| compound | space group | measured | functional | result |
|---|---|---|---|---|
| ZrMo2O8 | C2/c | volume 13.00 Å³/atom (diffraction) | DFT-r2SCAN | average volume per atom 13.1 A^3/atom |
| CdCaTe2 | P4/mmm | - | DFT-r2SCAN | mean density of states in a window of roughly ±0.2 eV centred on EF 0.271 states/eV per atom; ⟨vF⟩ 3.283 10⁵ m/s |